PBEsol run on RbZn₂Br₅ in C2, monoclinic finished: lowest optical phonon at the zone centre (negative if imaginary) = 11.83 cm⁻¹, mean electronic relative permittivity = 3.311, long-wavelength refractive index (mean over directions) = 1.819
PBEsol run on hexagonal tungsten carbide in P6̄m2, hexagonal, -1.5% [112̄0] uniaxial strain finished: volume = 10.2 Å³ per atom; vs observed: unstrained WC (P-6m2): volume 10.38 Å³/atom (diffraction)
BEEF-vdW run on TiCo₆Al₆ in Immm, orthorhombic, biaxially strained by +2% in the (001) plane finished: magnetic moment = 0.29 μB per atom
r²SCAN run on Co₂Ni₃Al₃ in P4/mmm, tetragonal finished: volume = 11.3 Å³ per atom
r²SCAN run on AuGaOS in P2₁/c, monoclinic finished: density = 6.954 g/cm³, mean distance to the nearest neighbour = 2.092 Å, lattice constant a = 9.442 Å, lattice constant b = 5.240 Å, lattice constant c = 6.077 Å, β of the conventional cell = 91.13 °
HSE12s run on Mg2NiAg in Fm-3m finished: density of states within about 0.2 eV of the Fermi level = 0.336 states/eV per atom, mean Fermi velocity = 10.55 10⁵ m/s, shear modulus (Hill average) = 29.22 GPa, Young's modulus (Hill average) = 77.61 GPa, elastic constant C11 = 93.10 GPa, elastic constant C12 = 66.35 GPa
PBEsol run on FePt₂Co in Pmmm, orthorhombic (remark: without LO-TO splitting) finished: highest zone-center phonon = 238 cm⁻¹
PBEsol run on Cu₂GeSSe₂ in Cmc2₁, orthorhombic finished: formation energy = -0.26 eV per atom
PBEsol run on Ta₂Ni₁₂AlGa in I4/mmm, tetragonal finished: density = 10.59 g/cm³, mean distance to the nearest neighbour = 2.512 Å, lattice constant a = 5.068 Å, lattice constant c = 14.20 Å, mean distance from the Ni site to its 12 nearest neighbours = 2.526 Å
LDA run on ordered MnGe₀.₅Sn₀.₅ in P4/mmm, tetragonal, lattice fixed to that of Mn₂GeAl finished: orbital moment of the most magnetic element = 0.016 μB
PET-OMat-S (machine-learned potential) run on Pt₄GeSe₅ in R3̄m, rhombohedral finished: formation energy = -0.05 eV per atom
BEEF-vdW run on Mg3Pt2Ga4 in C2/m finished: density of states within about 0.2 eV of the Fermi level = 0.286 states/eV per atom
BEEF-vdW run on CrIr₂ in C2/m, monoclinic finished: volume = 13.6 Å³ per atom
LDA+SOC run on NbW₂MoTe₈ in P3m1, trigonal finished: density of states within about 0.4 eV of the Fermi level = 0.332 states/eV per atom
Hartree-Fock run on Ga4AlSb2As3 in Imm2 finished: theoretical band gap = 6.59 eV
PBEsol run on Ti₃Ta₂NbGe₄ in Amm2, orthorhombic, (001) plane strained biaxially by +2%, remaining dimensions unchanged finished: theoretical band gap = 0.00 eV